LiMg$_2$Ni$_3$H$_9$ in P-3m1 by r²SCAN => average volume per atom 7.0 Å3/atom
Lu$_4$Hf$_3$O$_{12}$ in P-1 by GGA-PBEsol => average volume per atom 12.5 Å3/atom
V2CoOs in P4/mmm by LDA => average volume per atom 12.3 Å3/atom
Y$_2$Pt$_6$Si in C2/m by GGA-PBEsol => average volume per atom 17.3 Å3/atom
Fe$_2$S$_3$ (iron sesquisulfide) in R-3c by SevenNet-0 (machine-learned potential) (remark: doubtful: it relaxed to a cell whose proportions differ from the given one's by over 8%) => average volume per atom 14.1 Å3/atom
Sc$_4$FeAl$_3$ in P4/mmm by PET-OMat-S (machine-learned potential) => average volume per atom 18.4 Å3/atom
FeNi$_3$P$_2$ in C2/c by SevenNet-0 (machine-learned potential) => average volume per atom 11.4 Å3/atom
Ru3PtCu2Al2 in Fmmm by MACE-MPA-0 (machine-learned potential) => average volume per atom 13.3 Å3/atom
marcasite-type nickel diselenide by r2SCAN+rVV10 => average volume per atom 17.6 Å3/atom; vs observed: NiSe2 (Pa-3): volume = 17.67 Å³/atom (diffraction)
MgAg2SnSe4 in C2 by GGA-PBEsol => average volume per atom 26.7 Å3/atom
Hf$_4$TaN$_4$ in I4/m by PET-OMat-S (machine-learned potential) => average volume per atom 12.6 Å3/atom
Ag$_2$HgGeS$_2$Se$_2$ in Fmm2 by HSE => average volume per atom 25.0 Å3/atom
CaTiSeO$_6$ in P312 by GGA-PBEsol => average volume per atom 12.0 Å3/atom
Cu6HfZr2As6 in P-31m by r²SCAN => average volume per atom 17.1 Å3/atom
Y$_4$InSe$_3$ in I4/mmm by PET-MAD-S 1.6 (machine-learned potential) => average volume per atom 26.0 Å3/atom
InAsF$_6$ in R-3 by r²SCAN => average volume per atom 15.1 Å3/atom
Si4CGe3 in Cm by GFN1-xTB (tight binding) => average volume per atom 19.6 Å3/atom
ordered LaSe$_{0.8}$S$_{0.2}$ in I4/mmm by PET-OMat-S (machine-learned potential) => average volume per atom 27.8 Å3/atom
TiPdZnAl in F-43m by r²SCAN => average volume per atom 14.8 Å3/atom
ZrIn$_2$Ga in I4/mmm by GGA-PBEsol => average volume per atom 20.1 Å3/atom
Mn2O8SSe in #38 by GGA-PBEsol => average volume per atom 12.5 Å3/atom
Sr$_2$Ca$_3$Zn$_2$ in C2/m by PET-MAD-S 1.6 (machine-learned potential) => average volume per atom 36.3 Å3/atom
Co$_2$Cu$_5$Al in Pmm2 by MACE-MPA-0 (machine-learned potential) => average volume per atom 11.8 Å3/atom
Sc2Zn2Al in P4/mbm by GGA-PBEsol => average volume per atom 17.9 Å3/atom